DFT results

DFT (PBEsol) run on monoclinic PdCrO2 (space group No. 12), +1% biaxial strain in the (001) plane finished: net magnetization = 0.00 Bohr magnetons per atom
PBE+U run on AgCuVO3 (space group Pnna) finished: net magnetization = 0.17 Bohr magnetons per atom
DFT (PBEsol) run on Pd2NiCd (space group Pmm2) finished: net magnetization = 0.10 Bohr magnetons per atom
r2SCAN meta-GGA run on NbNi5O8 (space group C2/m) finished: net magnetization = 0.07 Bohr magnetons per atom
DFT (PBE) run on MnFeTe2, nanosheet, +2% uniaxial strain in its plane, at right angles to a shortest lattice vector finished: net magnetization = 0.94 Bohr magnetons per atom
PBE+U run on CdCoF4 (space group I41/a) finished: net magnetization = 0.00 Bohr magnetons per atom
DFT-LDA run on orthorhombic FeCoNi2 (space group No. 47), -1% biaxial strain in the (001) plane finished: net magnetization = 1.43 Bohr magnetons per atom
vdW-DF-cx run on orthorhombic Ba4AlFeNb2O12 (space group No. 38) finished: net magnetization = 0.25 Bohr magnetons per atom
r2SCAN meta-GGA run on cubic MnCo3 (space group No. 221) (remark: doubtful) finished: net magnetization = 2.26 Bohr magnetons per atom; vs experiment: Co0.75Mn0.25 (alloy, Fm-3m): saturation moment per atom = 0.5 μB (magnetisation)
DFT (PBEsol) run on monoclinic MnFe3B4 (space group No. 6), -1% biaxial strain in the (001) plane finished: net magnetization = 0.68 Bohr magnetons per atom
RPBE run on tetragonal Sr2ZrRuO6 (space group No. 123), at 4 GPa (remark: doubtful) finished: net magnetization = 0.19 Bohr magnetons per atom
DFT-LDA run on IrCo5 (space group Cmmm), -3% uniaxial strain along [100] finished: net magnetization = 1.11 Bohr magnetons per atom
optB88-vdW run on BaVS3 (space group P63/mmc) finished: net magnetization = 0.14 Bohr magnetons per atom
r2SCAN meta-GGA run on cubic Bi2RuAlO6 (space group No. 225) (remark: doubtful) finished: net magnetization = 0.11 Bohr magnetons per atom
PBE+D3(BJ) run on hexagonal FeNbS4 (space group No. 187) finished: net magnetization = 0.24 Bohr magnetons per atom
r2SCAN+rVV10 run on tetragonal Sr2TiFeO6 (space group No. 123) finished: net magnetization = 0.38 Bohr magnetons per atom